Measurements on Ge (Fd-3m) find a volume of 22.63 Å³/atom (diffraction). AM05 predicts that Ge-I has a V/N of 23.5 Å3/atom.
GGA-PBEsol predicts that CSi7 (Amm2) has a V/N of 17.3 Å3/atom.
AM05 predicts that SrBaRu2O6 (Fm-3m, #225) (pressurized to 2 GPa) (remark: doubtful) has a V/N of 12.2 Å3/atom.
GGA-PBE predicts that Ru2Ir2Cu3Al7 (P4mm, #99) (under biaxial strain of -2.4% in the (100) plane) has a V/N of 13.2 Å3/atom.